Cd3ZnS3Te [Cm] by r2SCANh => theoretical largest eigenvalue gap in the neighborhood of the Fermi level 1.269 eV, theoretical energy gap between occupied and unoccupied states 1.269 eV
chalcopyrite-type BeP$_2$Si, point defect Cu$_\text{Be}$, 1/16 substitution by HSE06 => theoretical largest eigenvalue gap in the neighborhood of the Fermi level 1.647 eV, theoretical energy gap between occupied and unoccupied states 0.000 eV
Ba$_3$O$_6$Se [R-3, no. 148], point defect Sr$_\text{Ba}$ (6-fold site), 1/9 substitution by HSE06 => theoretical largest eigenvalue gap in the neighborhood of the Fermi level 4.742 eV, theoretical energy gap between occupied and unoccupied states 4.742 eV
Bi$_2$O$_9$Si$_3$ [P6$_3$/m, no. 176], point defect Au$_\text{Si}$, 1/6 substitution by HSE06 => theoretical largest eigenvalue gap in the neighborhood of the Fermi level 2.289 eV, theoretical energy gap between occupied and unoccupied states 1.465 eV, net μ$_{spin}$ per cell 1 μB, maximum local spin moment 0.313 μB
AlInP$_2$ [I-42d, no. 122], point defect Zn$_\text{In}$, 1/8 substitution by LDA => theoretical largest eigenvalue gap in the neighborhood of the Fermi level 1.591 eV, theoretical energy gap between occupied and unoccupied states 0.000 eV; vs expt.: Al0.5In0.5P (alloy, F-43m): smallest direct gap = 2.69 eV (film, 5 K)
Ba$_2$CdS$_3$ [Pnma, no. 62], point defect Se$_\text{S}$ (site 1 of 3), 1/24 substitution by DD-RSH-CAM => theoretical largest eigenvalue gap in the neighborhood of the Fermi level 3.743 eV, theoretical energy gap between occupied and unoccupied states 3.743 eV
AgBiCu$_2$F$_8$ [I422, no. 97], point defect Fe$_\text{Cu}$, 1/4 substitution by HSE06 (remark: doubtful) => theoretical largest eigenvalue gap in the neighborhood of the Fermi level 1.522 eV
Ga$_2$RaSe$_6$Si [P1, no. 1] by HSE06 => theoretical largest eigenvalue gap in the neighborhood of the Fermi level 3.192 eV, theoretical energy gap between occupied and unoccupied states 3.192 eV
F$_2$O$_6$P$_2$Sn [P-3, no. 147], point defect As$_\text{P}$, 1/6 substitution by r2SCAN+D3(BJ) => theoretical largest eigenvalue gap in the neighborhood of the Fermi level 4.934 eV, theoretical energy gap between occupied and unoccupied states 4.934 eV
AgInMg$_2$Se$_4$ [Cm, no. 8], point defect Cu$_\text{Ag}$, 1/4 substitution by DSH => theoretical largest eigenvalue gap in the neighborhood of the Fermi level 1.707 eV, theoretical energy gap between occupied and unoccupied states 1.707 eV
Hf$_2$S$_8$SnV [P2/m, no. 10], point defect v$_\text{Hf}^{0}$, 36-atom host supercell by HSE06+D3(BJ) => theoretical largest eigenvalue gap in the neighborhood of the Fermi level 0.640 eV, theoretical energy gap between occupied and unoccupied states 0.363 eV, net μ$_{spin}$ per cell 1 μB, maximum local spin moment 0.501 μB
tetragonal zircon BiO$_4$V, point defect As$_\text{Bi}$, 1/6 substitution by DD-r2SCANH => theoretical largest eigenvalue gap in the neighborhood of the Fermi level 4.124 eV, theoretical energy gap between occupied and unoccupied states 4.124 eV
AlGa$_5$P$_4$Sb$_2$ [Pmm2, no. 25], point defect Se$_\text{Sb}$, 1/8 substitution by r2SCAN => theoretical largest eigenvalue gap in the neighborhood of the Fermi level 0.711 eV, theoretical energy gap between occupied and unoccupied states 0.000 eV
Ga$_5$In$_3$S$_3$Se$_5$ [P3m1, no. 156], point defect As$_\text{Se}$ (site 5 of 5), 1/15 substitution by LDA (remark: doubtful) => theoretical largest eigenvalue gap in the neighborhood of the Fermi level 0.211 eV
InAl4N5 [Imm2] by HSE06 => theoretical largest eigenvalue gap in the neighborhood of the Fermi level 3.449 eV, theoretical energy gap between occupied and unoccupied states 3.449 eV; vs expt.: Al0.8In0.2N (alloy, P63mc): band gap = 4.24 eV (film, along c, 300 K, spectroscopic ellipsometry)
Mg3N2 [P63/mmc] by RS-DDH => theoretical largest eigenvalue gap in the neighborhood of the Fermi level 2.877 eV, theoretical energy gap between occupied and unoccupied states 2.877 eV; vs expt.: Mg3N2 (Ia-3): band gap = 2.8 eV
SbSeO, S substituting for Sb in a sheet, 1 in 10 by r2SCAN (remark: doubtful) => theoretical largest eigenvalue gap in the neighborhood of the Fermi level 0.784 eV
Cd$_2$Te$_5$Zn$_3$ [Cm, no. 8] by HSE06 => theoretical largest eigenvalue gap in the neighborhood of the Fermi level 1.793 eV, theoretical energy gap between occupied and unoccupied states 1.793 eV; vs expt.: Cd0.4Zn0.6Te (alloy, zincblende, F-43m): optical gap = 1.7 eV (film, direct, thermally evaporated, annealed at 400 C in Ar, UV-VIS-NIR spectroscopy)
AsBa$_3$Na$_3$Sb$_2$ [P-62m, no. 189], point defect Ba$_\text{Na}^{0}$, 27-atom host supercell by HSE06 => theoretical largest eigenvalue gap in the neighborhood of the Fermi level 1.192 eV, theoretical energy gap between occupied and unoccupied states 0.000 eV
Ag$_2$LiS$_4$Sb [I-4, no. 82] by B1WC => theoretical largest eigenvalue gap in the neighborhood of the Fermi level 1.802 eV, theoretical energy gap between occupied and unoccupied states 1.802 eV
BaO$_3$Sn$_2$ [C2, no. 5], point defect V$_\text{Ba}^{0}$ (4-fold site), 36-atom host supercell by HSE06 => theoretical largest eigenvalue gap in the neighborhood of the Fermi level 1.844 eV, theoretical energy gap between occupied and unoccupied states 0.000 eV
Ge$_5$Si$_3$ [P-4m2, no. 115], point defect In$_\text{Ge}$ (site 3 of 3), 1/20 substitution by HSE06 (remark: doubtful: the k-mesh, or the interpolation on it, may be too coarse) => theoretical largest eigenvalue gap in the neighborhood of the Fermi level 0.549 eV
Ag$_3$CuO$_2$ [R-3m, no. 166], point defect S$_\text{O}$, 1/8 substitution by LC-ωPBE => theoretical largest eigenvalue gap in the neighborhood of the Fermi level 6.678 eV, theoretical energy gap between occupied and unoccupied states 6.678 eV
BaRuCoO5 [C2/c] by r2SCAN (remark: doubtful) => theoretical largest eigenvalue gap in the neighborhood of the Fermi level 0.280 eV, theoretical energy gap between occupied and unoccupied states 0.280 eV
monazite-type LaAsO4 [P21/c], neutral As vacancy, 24-atom cell by PBEsol (remark: doubtful) => theoretical largest eigenvalue gap in the neighborhood of the Fermi level 2.520 eV
Cd$_2$STe [P3m1, no. 156], point defect Te$_\text{Cd}^{0}$ (site 4 of 6), 36-atom host supercell by HSE06 => theoretical largest eigenvalue gap in the neighborhood of the Fermi level 1.031 eV, theoretical energy gap between occupied and unoccupied states 1.031 eV
C$_2$LiO$_6$Sc [R-3, no. 148], point defect C$_\text{i}^{0}$, 30-atom host supercell by HSE06 => theoretical largest eigenvalue gap in the neighborhood of the Fermi level 3.297 eV, theoretical energy gap between occupied and unoccupied states 3.297 eV
Ba$_3$Hf$_2$MnO$_9$ [P-3m1, no. 164], point defect Cu$_\text{i}^{0}$, 30-atom host supercell by PBEsol (remark: doubtful: the moment doesn't fit the electron count, so bands are partly filled on this k-mesh) => theoretical largest eigenvalue gap in the neighborhood of the Fermi level 0.716 eV, theoretical energy gap between occupied and unoccupied states 0.000 eV
Co$_3$O$_4$ [Fd-3m, no. 227] by PBEsol0 => theoretical largest eigenvalue gap in the neighborhood of the Fermi level 3.756 eV, theoretical energy gap between occupied and unoccupied states 3.756 eV, maximum local spin moment 2.516 μB; vs expt.: ordered moment = 3.26 μB (spinel, powder, for Co, 4.2 K, neutron diffraction)
3R β-CCuNS, point defect Ge$_\text{C}$, 1/13 substitution by PBEsol => theoretical largest eigenvalue gap in the neighborhood of the Fermi level 1.428 eV, theoretical energy gap between occupied and unoccupied states 0.392 eV; vs expt.: CCuNS (β, R3m): optical gap = 3.6 eV (p-type, absorption edge at 345 nm, diffuse reflectance)
CdCo$_2$F$_6$ [P-31m, no. 162], point defect Al$_\text{Co}$, 1/6 substitution by HSE12s (remark: doubtful: the moment doesn't fit the electron count, so bands are partly filled on this k-mesh) => theoretical largest eigenvalue gap in the neighborhood of the Fermi level 4.618 eV, theoretical energy gap between occupied and unoccupied states 0.000 eV, net μ$_{spin}$ per cell 15.74 μB, maximum local spin moment 2.834 μB
ferroelectric LiNbO3 [R3c] by PBE0 => theoretical largest eigenvalue gap in the neighborhood of the Fermi level 5.892 eV, theoretical energy gap between occupied and unoccupied states 5.892 eV; vs expt.: optical gap = 3.7 eV (single crystal)